Simulation summary

| formula | symmetry | case | theory | remark | volume [Å³/atom] | observed |
|---|---|---|---|---|---|---|
| tetragonal RuAl₂ | I4/mmm | +0.75% biaxial strain in the (100) plane | HSE06 hybrid DFT | - | 13.7 | - |
| Sc2MnCuPb4 | Amm2 | - | SevenNet-l3i5 (machine-learned potential) | - | 22.5 | - |
| W | Im-3m | -2.25% uniaxial strain along [111] | EAM (force field) | - | 15.3 | unstrained W (Im-3m): volume 15.85 Å³/atom (diffraction) |
| Li2GeBr4 | I4/mmm | - | r2SCAN+rVV10 | - | 28.7 | - |
| rhombohedral MoWIr₆Ge₈ | R3 | - | DFT (PBEsol) | - | 15.1 | - |
| cubic BaSrAgAs | F-43m | - | r2SCAN meta-GGA | - | 30.3 | - |
| MgHCl | P63/mmc | - | PET-OMat-S (machine-learned potential) | - | 20.2 | - |
| cubic GdSn | Pm-3m | - | MACE-MPA-0 (machine-learned potential) | - | 28.3 | - |
| cubic cesium hexachlorocerate(IV) | Fm-3m | - | PET-OMat-S+D3(BJ) (machine-learned potential) | - | 33.6 | Cs2CeCl6 (P-3m1): volume 32.48 Å³/atom (diffraction) |
| Rb2GeH5F | I4mm | - | DFT-LDA | - | 14.1 | - |
| trigonal BaCaIrZn₆ | P3m1 | - | PET-OMat-S (machine-learned potential) | doubtful: it relaxed to a cell whose proportions differ from the given one's by over 8% | 20.6 | - |
| orthorhombic CdHg₃MgSe₅ | Imm2 | at 1.5 GPa | r2SCAN meta-GGA | - | 28.0 | - |
| CaLaIr4As4 | P4/mmm | +1.5% biaxial strain in the (001) plane | r2SCAN meta-GGA | - | 19.6 | - |
| tetragonal Sr₃V₂Se₇ | I4/mmm | at 3 GPa | DFT (PBEsol) | - | 23.3 | - |
| Sr2RhCdN | P4/mmm | -1% uniaxial strain along [001] | SevenNet-l3i5 (machine-learned potential) | - | 23.6 | - |
| monoclinic Mo₂Re₂S₅TeSe₂ | Pm | +0.5% uniaxial strain along [100] | r2SCAN+D3(BJ) | - | 19.3 | - |
| hexagonal titanium dioxide | P6₃/mmc | at 6 GPa | DFT (PBEsol) | - | 22.9 | TiO2 (P42/mnm) at ambient pressure: volume 10.41 Å³/atom (diffraction) |
| monoclinic NbPd | P2/m | - | DFT (PBEsol) | - | 15.7 | - |
| O1-nickel dioxide | - | -1.5% uniaxial strain along [0001] | rVV10 | doubtful: it relaxed to a cell whose proportions differ from the given one's by over 8% | 9.9 | - |
| orthorhombic Mn₂Ni₄PtPd | Pmmm | +0.75% biaxial strain in the (001) plane | MACE-MPA-0 (machine-learned potential) | - | 12.9 | - |
| trigonal ScBi₃Sb₂Se₉ | P3m1 | - | r2SCAN+D3(BJ) | - | 27.5 | - |
| trigonal SrMgZnF₆ | P312 | - | DFT (PBEsol) | - | 13.9 | - |
| orthorhombic Pb₃Mg₂Se₂Te₃ | Immm | - | MACE-MPA-0 (machine-learned potential) | - | 29.9 | - |
| tetragonal Ti₂FeCu₉ | P4/mmm | - | r2SCAN meta-GGA | doubtful | 12.7 | - |